In4As3P in P-43m, +0.8% biaxial strain in the (001) plane by GGA-PBE (remark: without LO-TO splitting) -> highest Γ-point phonon frequency 277 1/cm
rhombohedral LiBiO3 (lithium bismuthate) in #167 by GGA-PBEsol (remark: without LO-TO splitting) -> highest Γ-point phonon frequency 577 1/cm
ordered In0.5Ga0.5Se, two-dimensional (2D) nanosheet, biaxially strained in plane by +1.5% by MACE-MPA-0 (machine-learned potential) (remark: without LO-TO splitting) -> highest Γ-point phonon frequency 243 1/cm
tetragonal O6Pb2SnTi in #123 by GGA-PBEsol (remark: without LO-TO splitting) -> highest Γ-point phonon frequency 745 1/cm
HfTa2CN2 in P3m1 by SevenNet-0 (machine-learned potential) (remark: without LO-TO splitting) -> highest Γ-point phonon frequency 514 1/cm
tetragonal Ge4Se2SnTe3 in #107 by PET-OMat-S (machine-learned potential) (remark: without LO-TO splitting) -> highest Γ-point phonon frequency 199 1/cm
orthorhombic As2In3P in #44 by GGA-PBEsol (remark: without LO-TO splitting) -> highest Γ-point phonon frequency 305 1/cm
tetragonal Al2Mo in #123 by GGA-PBEsol (remark: without LO-TO splitting) -> highest Γ-point phonon frequency 383 1/cm
rocksalt titanium carbide, at p = 2.5 GPa by AM05 (remark: without LO-TO splitting) -> highest Γ-point phonon frequency 553 1/cm
tetragonal O5SnW in #107 by PET-OMAD-S+D3(BJ) (machine-learned potential) (remark: without LO-TO splitting) -> highest Γ-point phonon frequency 1023 1/cm
tetragonal BaCaO8W2 in #82 by PET-MAD-S 1.6 (machine-learned potential) (remark: without LO-TO splitting) -> highest Γ-point phonon frequency 938 1/cm
hexagonal GeSi3Y5 in #193 by PET-MAD-S 1.6 (machine-learned potential) (remark: without LO-TO splitting) -> highest Γ-point phonon frequency 259 1/cm
trigonal N2VZr in #164, (0001) in-plane biaxial strain of -4.5% by GGA-PBEsol (remark: without LO-TO splitting) -> highest Γ-point phonon frequency 633 1/cm
CdZnSeTe in R3m, +0.8% biaxial strain in the (0001) plane by GGA-PBE (remark: without LO-TO splitting) -> highest Γ-point phonon frequency 194 1/cm
rock-salt TiN in Fm-3m, -3.6% uniaxial strain along [111] by GGA-PBEsol (remark: without LO-TO splitting) -> highest Γ-point phonon frequency 558 1/cm
Cd2MgS3 in I-4m2, on the lattice of Cd2MgSe3 by GGA-PBEsol (remark: without LO-TO splitting) -> highest Γ-point phonon frequency 293 1/cm
trigonal ordered Mg0.5Zn0.5O in #156 by GGA-PBEsol (remark: without LO-TO splitting) -> highest Γ-point phonon frequency 535 1/cm
monoclinic AlGaP4Y2 in #8 by PET-OMat-S (machine-learned potential) (remark: without LO-TO splitting) -> highest Γ-point phonon frequency 390 1/cm
tetragonal CuNaS in #129, (001) plane strained biaxially by +3%, remaining dimensions unchanged by GGA-PBEsol (remark: without LO-TO splitting) -> highest Γ-point phonon frequency 252 1/cm
quartz (silica) in #154, at p = 4.5 GPa by LDA (remark: without LO-TO splitting) -> highest Γ-point phonon frequency 1132 1/cm; vs experiment: SiO2 (P3221) at ambient pressure: highest zone-centre phonon = 1157 cm⁻¹ (1.5 K, infrared reflectivity fit)
cubic ordered GaSb0.75P0.25 in #215, same cell size and shape as In4Sb3P by GGA-PBE (remark: without LO-TO splitting) -> highest Γ-point phonon frequency 205 1/cm
wurtzite zinc oxide in #186, under uniaxial strain of +1% in the [11-20] direction by GGA-PBE (remark: without LO-TO splitting) -> highest Γ-point phonon frequency 509 1/cm; vs experiment: unstrained ZnO (P63mc): highest zone-centre phonon = 551.7 cm⁻¹ (single crystal, 10 K, inelastic neutron scattering)
GaAlP2 in P3m1, at 8 GPa by GGA-PBEsol (remark: without LO-TO splitting) -> highest Γ-point phonon frequency 488 1/cm
tetragonal In2O6W in #136, (001) in-plane biaxial strain of -1% by PET-MAD-S 1.6 (machine-learned potential) (remark: without LO-TO splitting) -> highest Γ-point phonon frequency 862 1/cm
hexagonal InAs (indium arsenide) in #186, same cell size and shape as InSb by GGA-PBEsol (remark: without LO-TO splitting) -> highest Γ-point phonon frequency 159 1/cm; vs experiment: unstrained InAs (zincblende, F-43m): highest zone-centre phonon = 217.4 cm⁻¹ (300 K, polarized micro-Raman)
triclinic O14P4V2Zn in #2 by SevenNet-l3i5 (machine-learned potential) (remark: without LO-TO splitting) -> highest Γ-point phonon frequency 1270 1/cm
rhombohedral Li2MoO6Sn in #148, (0001) plane strained biaxially by -4.5%, remaining dimensions unchanged by LDA (remark: without LO-TO splitting) -> highest Γ-point phonon frequency 906 1/cm
Ta2NbMoC4 in Cm by PET-OMAD-S (machine-learned potential) (remark: without LO-TO splitting) -> highest Γ-point phonon frequency 713 1/cm
In2S3 in R-3m, +0.75% biaxial strain in the (0001) plane by r2SCAN+rVV10 (remark: without LO-TO splitting) -> highest Γ-point phonon frequency 292 1/cm; vs experiment: unstrained In2S3 (tetragonal defect spinel, I41/amd): highest zone-centre phonon = 367 cm⁻¹ (Raman scattering)
tetragonal ordered Mo0.5W0.5O3 in #123 by GGA-PBEsol (remark: without LO-TO splitting) -> highest Γ-point phonon frequency 993 1/cm
orthorhombic GeNbSiTa in #25 by PET-OMAD-S (machine-learned potential) (remark: without LO-TO splitting) -> highest Γ-point phonon frequency 412 1/cm
orthorhombic Al3CoCuNi in #63 by GGA-PBEsol (remark: without LO-TO splitting) -> highest Γ-point phonon frequency 408 1/cm